How well do first-principles methods describe Gd(SO4)(OH) (P21/c)?

Volume. Calculations give 10.97 Å³/atom with r2SCAN. Experiment gives 10.84 Å³/atom (100 K, diffraction).